Computed values

Rb2SrZnF6 in P4/mmm; PET-MAD-S 1.6 (machine-learned potential); volume: 17.6 Å³/atom
MgCrO4 in I4_1/amd; r2SCAN; volume: 11.3 Å³/atom; vs experimental value: MgCrO4 (Cmcm): volume = 11.78 Å³/atom (diffraction)